First-principles data

Calculations on CaLaRe4Si4C2 (P4/mmm) with r2SCAN yield a density of 9.52 g/cm³, an energy above competing phases of 78 meV/atom, a cohesive energy of 6.19 eV/atom and a states at Fermi level of 0.57 per eV per atom.
Calculations on NdTcB2O8 (P-1) with r2SCAN+rVV10 yield a shear modulus of 20 GPa and a Young's modulus of 48 GPa.
With r2SCAN+U, we obtain for BaNiO2 (Ima2) a largest atomic moment of 1.50 μB, a magnetisation of 0.00 T and a lead of parallel spins over the best other order of -87 meV per magnetic atom.
With r2SCAN, we obtain for SrZnSbH (P4/nmm) a formation energy of -0.66 eV/atom.
Calculations on Hg3Te2Se (P3112) with r2SCAN+rVV10 yield a formation energy of -0.17 eV/atom.
With HSE06, we obtain for Be2B2O3 (I4_1/amd) a calculated band gap of 0.58 eV.
Calculations on barium tritelluride (P-42_1m) with HSEsol yield a formation energy of -1.05 eV/atom.
With r2SCAN, we obtain for La2Cu6Al11 (R-3m) a density of 5.12 g/cm³, a cohesive energy of 4.06 eV/atom and a states at Fermi level of 0.34 per eV per atom.
Calculations on Ta2Si (Pnma) with PBE yield a density of 13.11 g/cm³, an energy above competing phases of 26 meV/atom, a cohesive energy of 7.48 eV/atom and a states at Fermi level of 0.35 per eV per atom. When Ta2Si (I4/mcm) is measured, the density is 13.54 g/cm³ (X-ray).
Calculations on CaCO3 (P212121) with HSE06 yield a volume of 12.4 Å³/atom. In experiments on it, the volume is 12.11 Å³/atom (diffraction).
With HSE06, we obtain for sodium tetrahydroborate (R3m) a calculated band gap of 7.89 eV.
Calculations on PdSi2Se5 (Cm) with optB86b-vdW yield a formation energy of -0.36 eV/atom.
Calculations on LuTa2B6 (P6/mmm) with r2SCAN yield a density of 11.62 g/cm³ and a states at Fermi level of 0.20 per eV per atom.
Calculations on LaInS3 (Pnma) with r2SCANh yield a calculated band gap of 1.89 eV.
Calculations on double perovskite La2ZnRhO6 with r2SCAN yield a formation energy of -2.50 eV/atom.
Calculations on LiEuSb (P6_3/mmc) with r2SCAN yield a density of 5.79 g/cm³, an energy above competing phases of 63 meV/atom, a cohesive energy of 3.15 eV/atom and a states at Fermi level of 0.18 per eV per atom.
With r2SCAN+rVV10, we obtain for orthorhombic SrSnO3 (Pnma) a volume of 13.1 Å³/atom. In the lab, SrSnO3 (Pnma) shows a volume of 13.07 Å³/atom (diffraction).
With r2SCAN, we obtain for LaNi2GaSi (I4mm) a magnetic moment of 0.00 μB/atom.
Calculations on UTeO6 (R-3) with r2SCAN yield a volume of 14.5 Å³/atom.
With r2SCAN, we obtain for VFeP (Pnma) a spin polarisation of a current along its best direction of 0.0 %, a largest altermagnetic splitting of 0.00 eV and a mean altermagnetic splitting of 0.000 eV.
Calculations on YPt2 (Fd-3m) with PBE yield a density of 13.97 g/cm³, an energy above competing phases of -3 meV/atom, a cohesive energy of 6.18 eV/atom and a states at Fermi level of 0.54 per eV per atom.
With PBE linear response, Monte Carlo, we obtain for Mn2BiSb (P-6m2) (transition: Curie) a Curie temperature by linear response of 636 K.
Calculations on Ni4FeO5 (I4/m) with r2SCAN+U yield a density of 6.58 g/cm³ and an energy above competing phases of 33 meV/atom.
With r2SCAN, we obtain for Lu3SnN (Pm-3m) a volume of 20.0 Å³/atom.
With Boltzmann equation in PET-MAD, on a structure that the potential relaxed and DFT didn't, we obtain for Cs2Sr2BiAs (P4mm) (temperature: 300) a share of the lattice thermal conductivity that is tunnelling between modes at 300 K by the Boltzmann equation in a learned potential of 6 %, a share of the heat-carrying phonons' scattering that is by four-phonon collisions at 300 K by the Boltzmann equation in a learned potential of 15 %, a free path beyond which half of the heat is carried at 300 K by the Boltzmann equation in a learned potential of 10.1 nm, a lattice thermal conductivity along a at 300 K by the Boltzmann equation in a learned potential of 1.04 W/(m K), a lattice thermal conductivity along b at 300 K by the Boltzmann equation in a learned potential of 1.04 W/(m K) and a lattice thermal conductivity along c at 300 K by the Boltzmann equation in a learned potential of 0.48 W/(m K).
Calculations on NaTmF4 (Pmn2_1) with r2SCAN yield a density of 6.18 g/cm³.
Calculations on stannite copper iron tin sulfide with r2SCAN+rVV10 yield a largest atomic moment of 3.21 μB, a magnetisation of 0.00 T and a lead of parallel spins over the best other order of -19 meV per magnetic atom.
With PBE, we obtain for ScNi2Ga (P6_3/mmc) a bulk modulus of 121 GPa.
With r2SCAN+rVV10, we obtain for Cs2Re2Se5 (R-3c) a mass that the first step gives off as Se of 3.4 %.
Calculations on Sr3Ca5Ni (P3m1) with r2SCAN yield a largest atomic moment of 0.10 μB, a magnetisation of 0.01 T and a size of the spin polarisation at Fermi level of 10 %.
Calculations on Cs2Sr8S9 (R-3m) with r2SCAN yield a density of 3.64 g/cm³, an energy above competing phases of 51 meV/atom and a cohesive energy of 4.45 eV/atom.
With spin-polarised G₀W₀@r2SCAN, we obtain for CaCoTc2O6 (R3) (start: r²SCAN) a margin from the conduction edge up to the lowest empty d level by G0W0 from r2SCAN of 0.00 eV.